Computed values

1. orthorhombic Mo2RhNi (Pmmm): DFT-r2SCAN (remark: without LO-TO splitting) maximum zone-center phonon frequency (no LO-TO splitting) 243 1/cm
2. hexagonal BaAg5 (P6/mmm): DFT-HSE06 V/N 23.5 Å³ per atom; vs experiment: volume = 21.94 Å³/atom (diffraction)